Simulation summary

We ran vdW-DF-cx on willemite-II Si3N4 in I-43d and found that its volume is 9.8 Å3/atom. In experiments on Si3N4 (P63/m), the volume is 10.42 Å³/atom (diffraction).